Calculated properties

At the DFT-PBEsol level, a Sn2SiGe3(010) slab [Cm] (8.4 Å film, hydrogen-capped) shows an electron affinity of 3.57 eV. When ZnTe (zincblende, F-43m) is measured, the electron affinity is 3.53 eV. At the DFT (LDA) level, a cubic ZnTe(110) slab (6.4 Å film) shows an electron affinity of 4.03 eV. According to PBE+D3(BJ)+SOC, an atomically thin sheet of Sb2SeTe2 [R3m] (2 layers) (remark: doubtful) has an electron affinity of 5.16 eV. According to DFT (LDA), an ordered Zr0.5Ti0.5O2(100) slab [C2/m] (18.2 Å film) has an electron affinity of 4.20 eV. At the WC level, a Cs2ZrI6(111) slab [Fm-3m] (20.0 Å film) shows an electron affinity of 3.79 eV. At the HSE06@PBE level, a B4N3P(010) slab [Cm] (4.1 Å film) shows an electron affinity of 4.06 eV. As measured, the (110) surface of GaP (F-43m) has an electron affinity of 3.74 eV ((110) face, photoemission ionisation energy less the band gap). At the HSE06@PBE level, a zinc blende GaP(110) slab [F-43m] (9.7 Å film) shows an electron affinity of 4.09 eV. According to HSE06@PBE, an atomically thin sheet of Au2WS4 [P-42m] (1 layer) has an electron affinity of 3.63 eV. According to PBE+D3(BJ), the (001) surface of Na2CdSnS4 [I-42m] (13.1 Å film) has an electron affinity of 5.44 eV. At the RPBE level, an In3P2As(010) slab [Imm2] (6.4 Å film) shows an electron affinity of 4.16 eV. In the lab, Al2O3 (phase not stated) shows an electron affinity of 1 eV. At the HSE06@PBE level, a theta-Al2O3(110) slab (8.6 Å film) shows an electron affinity of 2.87 eV. According to DFT-PBE, a M'-YTaO4(010) slab (11.1 Å film) has an electron affinity of 3.44 eV.